First-principles data

Within r2SCAN meta-GGA, cubic KSF is found to have a mean atomic volume of 14 Å³ per atom. In experiments on it, the volume is 14.99 Å³/atom (diffraction).
Within r2SCAN+U, the vanadium oxide V7O15 (space group C2/m) is found to have a mean atomic volume of 12 Å³ per atom.
the cesium vanadium fluoride Cs7V2F11 (space group I4/mmm) was studied in r2SCAN+U, where its mean atomic volume equals 22 Å³ per atom.
Within r2SCAN meta-GGA, the lead zinc fluoride Pb2ZnF6 (space group R-3) is found to have a mean atomic volume of 17 Å³ per atom.
Within r2SCAN meta-GGA, Hf5AlSn2 intermetallic (space group I4/mcm) is found to have a mean atomic volume of 21 Å³ per atom.
Within HSEsol, the thallium barium copper selenide Tl2BaCu2Se5 (space group P222_1) is found to have a mean atomic volume of 26 Å³ per atom.
NiTe3 (space group R-3c) was studied in r2SCAN+rVV10, where its mean atomic volume equals 24 Å³ per atom.
V3OsBe3 intermetallic (space group P6mm) was studied in DFT (PBE), where its mean atomic volume equals 11 Å³ per atom.
Within r2SCAN meta-GGA, the lithium iron iodide Li2FeI4 (space group P-42m) is found to have a mean atomic volume of 36 Å³ per atom.
TmIn2Sn (space group P4/mmm) was studied in r2SCAN meta-GGA, where its mean atomic volume equals 24 Å³ per atom.
Within HSEsol, the cesium thallium lutetium iodide Cs2TlLuI6 (space group Fm-3m) is found to have a mean atomic volume of 49 Å³ per atom.
TiNb2 intermetallic (space group P4/nmm) was studied in DFT (PBE), where its mean atomic volume equals 18 Å³ per atom.
Within LAK, the calcium zinc silicide CaZnSi (space group Pnma) is found to have a mean atomic volume of 20 Å³ per atom.
TlMnCrTe2 (space group I-4m2) was studied in r2SCAN meta-GGA, where its mean atomic volume equals 28 Å³ per atom.
Within r2SCAN+rVV10, thallium phosphide (space group P2_1/c) is found to have a mean atomic volume of 27 Å³ per atom.
Within HSE06 hybrid DFT, KAl(CO3)(OH)2 (space group Cmcm) is found to have a mean atomic volume of 11 Å³ per atom.
Within r2SCAN meta-GGA, Y2ScAl3 intermetallic (space group P6_3/mmc) (no spin) is found to have a mean atomic volume of 22 Å³ per atom.
Within r2SCAN+U, the cerium zirconium fluoride CeZrF7 (space group P2_1) is found to have a mean atomic volume of 17 Å³ per atom. Measurements on CeZrF7 (P21) find a volume of 16.54 Å³/atom (diffraction).
the cobalt tantalum selenide Co3TaSe4 (space group P-43m) was studied in r2SCANh, where its mean atomic volume equals 23 Å³ per atom.
La4Ga9Ge (space group Amm2) was studied in r2SCAN meta-GGA, where its mean atomic volume equals 22 Å³ per atom.
Within r2SCAN+rVV10, half-Heusler MgCuBi (space group F-43m) is found to have a mean atomic volume of 21 Å³ per atom.
the strontium manganese oxide Sr4MnO5 (space group P2_1/m) was studied in r2SCAN meta-GGA, where its mean atomic volume equals 16 Å³ per atom.
Within r2SCAN meta-GGA, the tantalum iridium silicide TaIrSi (space group F-43m) is found to have a mean atomic volume of 17 Å³ per atom. In experiments on TaIrSi (Pnma), the volume is 14.64 Å³/atom (diffraction).
Within r2SCAN meta-GGA, Hf2NbRe3 intermetallic (space group Ama2) is found to have a mean atomic volume of 18 Å³ per atom.
Within r2SCAN+rVV10, MgGaSbTe (space group R3m) is found to have a mean atomic volume of 31 Å³ per atom.
the rubidium osmium oxide Rb2OsO4 (space group I4/mmm) was studied in r2SCAN+rVV10, where its mean atomic volume equals 15 Å³ per atom.
Gd2TeS2 (space group Immm) was studied in r2SCAN meta-GGA, where its mean atomic volume equals 31 Å³ per atom.
Within r2SCAN meta-GGA, Na3PO4 (space group P-421c) is found to have a mean atomic volume of 12 Å³ per atom.
PdSe6Br2 (space group P-1) was studied in optB86b-vdW, where its mean atomic volume equals 26 Å³ per atom.
the scandium uranium oxide ScUO4 (space group I4_1/amd) was studied in r2SCAN meta-GGA, where its mean atomic volume equals 12 Å³ per atom.
Within r2SCAN meta-GGA, the cobalt rhodium fluoride CoRhF6 (space group R-3) is found to have a mean atomic volume of 12 Å³ per atom.
Within r2SCAN meta-GGA, the barium hafnium rhenium oxide Ba3HfRe2O9 (space group Cmmm) is found to have a mean atomic volume of 14 Å³ per atom.